1. In2Li3 (R-3m): r2SCAN, intrinsic part, bands filled at 300 K collinear spin Hall conductivity from r2SCAN with spins parallel to the spin current 75 ħ/e S/cm, spin-Hall conductivity (SHC) at the r²SCAN level 134 ħ/e S/cm
2. Zn2MgSe3 (Imm2): Boltzmann equation in r2SCAN+rVV10 fraction of the phonon thermal conductivity carried by interband tunneling at room temperature (r2SCAN BTE) 0.80 %, ratio of maximum to minimum directional lattice thermal conductivity at room temperature from the Boltzmann transport equation with the r2SCAN functional 1.16, 300 K lattice thermal conductivity (LTC) in the lowest-κ direction from r2SCAN Boltzmann transport calculations 12.81 W/(m·K), average phonon linewidth-to-frequency ratio at room temperature from the Boltzmann transport equation with r2SCAN 0.90 %, average κ_lat (r2SCAN+vdW, 300 K) 13.51 W/(m·K) [expt.: Zn2MgSe3 (alloy, P63mc): thermal conductivity = 2.287 W/(m K) (295 K, photopyroelectric calorimetry)]